First-principles data

| Formula | Space group | Case | measured | Functional | Remark | Result |
|---|---|---|---|---|---|---|
| C3H3N3S3 | P-1, no. 2 | pressure: 1 GPa | C3H3N3S3 (P-1): a = 6.969, b = 8.807, c = 11.356 Å (single crystal, 173 K, single-crystal X-ray diffraction, on the paper's own axes) | r2SCAN+D3(BJ) | doubtful: two programs disagree under rVV10 | lattice constant a 6.810 Å |
| Sn2NbTa3Se12 | P1, no. 1 | - | - | DFT-HSE06 | - | energy of formation -0.6 eV per atom |
| IrRhCo8 | P3m1, no. 156 | - | - | DFT-PBEsol | - | density of states within about 0.2 eV of the Fermi level 1.043 states/eV per atom; spin polarisation near the Fermi level -21.55 %; largest spin moment on one atom 1.744 μB |
| NiScNS | P4/mmm, no. 123 | - | - | DFT (LDA) | - | volume 12 Å³ per atom |
| Co2AsO6 | P-31m | - | - | DFT-r2SCAN | - | net moment 0.1 μB per atom |
| AgCoBa2N2 | Pmmm, no. 47 | - | - | DFT-r2SCAN | - | volume 21 Å³ per atom |
| C10H20MgO12 | P-1 | - | - | DFT (LDA) | - | mean electron mass 2.01 electron masses |
| Rb2KAs | P63/mmc | +1% biaxial strain in the (0001) plane, other dimensions held | - | DFT-r2SCAN | - | computed smallest direct gap 0.410 eV |
| Mo5Sc | C2/m, no. 12 | - | - | DFT-PBEsol | - | computed band gap 0.0 eV |
| Ni5Au3 | I-4m2, no. 119 | FM state | - | vdW-DF-C09 | - | net moment 0.3 μB per atom |
| Ti3Y5N8 | R-3m, no. 166 | +0.8% axial strain in the [1-100] direction | - | PBEsol+DMFT | - | largest lasting moment of a d shell in the paramagnet 0.106 μB; largest instantaneous moment of a d shell 1.365 μB; mass enhancement of the quasiparticles 1.129 |
| HfSnBr6 | C2/m, no. 12 | - | - | SCAN | doubtful: it includes the strain energy of another functional's geometry | energy of formation -1.4 eV per atom |